Computed values

At the HSE12s level, BiBrO2Pb in I4mm, #107 shows a calculated band gap of 2.7 eV. Experiment gives BiBrO2Pb (anti-ThCr2Si2 type) a band gap of 2.47 eV.
According to PBEsol+DMFT, Mo2P3 in P-6m2, #187 (biaxially strained by +0.75% in the (0001) plane) has a calculated band gap of 0.0 eV.
According to PBEsol+U, Co2GaLiSe4 in I-42m, #121 has a calculated band gap of 1.8 eV.
At the HSE06 hybrid DFT level, O4PtSr2 in Imma, #74 (lattice fixed to that of Ca2PtO4) shows a calculated band gap of 2.8 eV.
At the DFT (PBEsol) level, LaYMo2N6 in Pm (+2.4% uniaxial strain along [001], other dimensions held) shows a calculated band gap of 1.1 eV.
At the HSE06+D3(BJ) level, tetradymite-type Sb2SeTe2 (shear strain of +4.5% between the [1-100] and [0001] directions) (remark: doubtful: the gap is so narrow that the bands may be crossed or inverted) shows a calculated band gap of 0.0 eV. Experiment gives unstrained Sb2SeTe2 (R-3m) a band gap of 0.34 eV (296 K, optical transmission).
At the HSE06 hybrid DFT level, Ba2In3Mg in Cm, #8 (biaxially strained by +1.5% in the (001) plane) shows a calculated band gap of 0.0 eV.
At the SOGGA level, GeO6Sr2Ti in C2/m, #12 (lattice fixed to that of Sr2TiSnO6) shows a calculated band gap of 2.3 eV.
At the HSE06 hybrid DFT level, NbV3Ni8 in Immm shows a calculated band gap of 0.0 eV.
According to DFT (PBEsol), HgOScSe in C2/m, #12 has a calculated band gap of 0.6 eV.
According to HISS, MgScPtCu in F-43m has a calculated band gap of 0.0 eV.
According to HSE06 hybrid DFT, AlB3N4 in P-4m2 (at 12 GPa) has a calculated band gap of 4.7 eV.
At the HSE06 hybrid DFT level, AuCaSr2 in P4mm, #99 shows a calculated band gap of 0.0 eV.
At the r2SCAN meta-GGA level, RbNa2TaSe4 in I-42m shows a calculated band gap of 2.4 eV.
According to r2SCAN+D3(BJ)-ATM, ScLiO2 in P63/mmc has a calculated band gap of 4.4 eV.
According to HISS, GeInN2Ta4 in P-6m2, #187 (lattice fixed to that of V4InGeN2) has a calculated band gap of 0.0 eV.
At the BLYP+U level, Ni3O6Pt in R3, #146 shows a calculated band gap of 0.0 eV.
According to vdW-DF, F6InNb in Fm-3m, #225 has a calculated band gap of 2.7 eV.
According to BEEF-vdW, C2SiTi in P-4m2, #115 (under 1.5 GPa) has a calculated band gap of 0.5 eV.
At the r2SCAN meta-GGA level, Cl4Li2Mg in Cmmm, #65 shows a calculated band gap of 6.7 eV.
According to LAK, infinite-layer CuO2Sr in P4/mmm, #123 (uniaxial [110] strain of +2.4%) has a calculated band gap of 0.0 eV. Experiment gives unstrained CuO2Sr (Cmcm) a band gap of 1.42 eV (single crystal, 300 K, polarized absorption).
According to HSE12, Ba2HSb in P4/nmm, #129 has a calculated band gap of 1.3 eV.
At the HSE06+D3(BJ) level, In2Ga2Se3Te in Cm (+1% biaxial strain in the (100) plane) shows a calculated band gap of 1.0 eV.
At the r2SCAN+D3(BJ) level, 3R-MoS2 (biaxially strained by -2.4% in the (0001) plane) shows a calculated band gap of 1.1 eV.